* PtNi6 (C2/m), (100) surface, 9.9 Å film: LDA computed band gap 0.0 eV
* CuPt-ordered Ga2PAs(11-20) slab, slab thickness = 4.0 Å: WC computed band gap 1.8 eV; vs experiment: bulk Ga2PAs (alloy, F-43m): band gap = 2.0 eV (300 K)
* PdTa2S5Se (Cm, no. 8): rVV10 computed band gap 0.0 eV
* SnSSe (Cm, no. 8), 2D sheet, N = 2 layers: HSE06@PBE computed band gap 1.4 eV; vs experiment: SnSSe (alloy, P-3m1): band gap = 1.59 eV (nanostructure, diffuse reflectance)
* GeSi7 (Pmm2, no. 25): HSE06 computed band gap 1.1 eV
* BiSbSe2Te (R3m, no. 160), 2D sheet, N = 2 layers: PBE+D3(BJ) computed band gap 0.3 eV; vs experiment: bulk BiSbSe2Te (phase not stated): band gap = 0.3 eV (single crystal, approximate, bulk gap of topological insulator)
* NiAuSn8(010) slab (C222, no. 21), slab thickness = 5.7 Å: PBEsol computed band gap 0.0 eV
* HgP4 (P21/c), (010) surface, 10.4 Å film: PBE0@PBE computed band gap 1.7 eV
* MgSn3O4 (Pmm2, no. 25): HSE06@PBE computed band gap 0.9 eV
* Bi3SbTe6 (Pm, no. 6), 2D sheet, 1-layer: r2SCAN+D3(BJ) computed band gap 1.2 eV
* Na2CdSnS4(001) slab (I-42m, no. 121), slab thickness = 16.4 Å: PBE+D3(BJ) computed band gap 0.6 eV
* Cd4ZnS3Se2 (Imm2), (100) surface, 8.2 Å film: HSE06+D3(BJ) computed band gap 2.7 eV
* Cs3K9In2As6 (Pm): HSE06@PBE computed band gap 0.8 eV
* Mg2H2O3 (P-3m1, no. 164), 2D sheet, N = 2 layers: r2SCAN+D3(BJ) computed band gap 3.4 eV
* ScAg, (110)-oriented film, t ≈ 12 Å, outermost Sc atoms replaced with Mg: PW91 computed band gap 0.0 eV
* WMoS2Se2 (Pm, no. 6): HSE06@PBE computed band gap 1.3 eV; vs experiment: WMoS2Se2 (alloy, P63/mmc): optical gap = 1.74 eV (nanostructure, UV-Vis absorbance)
* 3C-silicon carbide(110) slab, 7.7 Å thick hydrogen-passivated film: SCAN computed band gap 2.4 eV; vs experiment: bulk SiC (3C, F-43m): band gap = 2.39 eV
* Ga4P2AsSb (Cm), (010) surface, 6.0 Å film: HSE06@PBE computed band gap 0.7 eV
* In2S3 (R-3), (11-20) surface, 6.5 Å film: PBE+D3 computed band gap 1.9 eV; vs experiment: bulk In2S3 (β, I41/amd): band gap = 2.0 eV
* BiSbS3 (R3m), sheet, 1 layer: r2SCAN+D3(BJ) computed band gap 1.1 eV
* Ga5P4Sb(100) slab (Imm2, no. 44), slab thickness = 6.0 Å: PBEsol computed band gap 0.4 eV
* 2H-tantalum(IV) sulfide, 2D sheet, N = 5 layers: r2SCAN+D3(BJ)-ATM computed band gap 0.0 eV
* Fe3Co2Ni(010) slab (Cmmm, no. 65), slab thickness = 17.5 Å: PBE computed band gap 0.0 eV
* InAlN2(110) slab (I-42d, no. 122), slab thickness = 6.6 Å: BLYP computed band gap 1.1 eV; vs experiment: Al0.5In0.5N (alloy, wurtzite, P63mc): optical gap = 2.56 eV (film, sputtered on sapphire, degenerate n-type 10^20-10^21 cm-3, Burstein-Moss shifted)
* La2SO6 (C2/c, no. 15): PBEsol computed band gap 4.9 eV; vs experiment: band gap = 5.3 eV (monoclinic)
* orthorhombic barium hydride(001) slab, slab thickness = 11.6 Å: HSEsol computed band gap 3.4 eV
* B2NP(11-20) slab (R3m, no. 160), slab thickness = 7.3 Å: PBEsol computed band gap 0.2 eV
* pyrite-type zinc diselenide(110) slab, slab thickness = 4.4 Å: PBEsol computed band gap 1.0 eV
* GaAlPSb (P3m1, no. 156): HSE06@PBE computed band gap 0.7 eV
* HfTi4N5 (Immm, no. 71): PBE computed band gap 0.0 eV
* Al2TaNbO8 (Cmmm, no. 65): HSE06@PBE computed band gap 3.5 eV
* GaAl(10-10) slab (R-3m, no. 166), slab thickness = 5.0 Å: PBE+D3 computed band gap 0.0 eV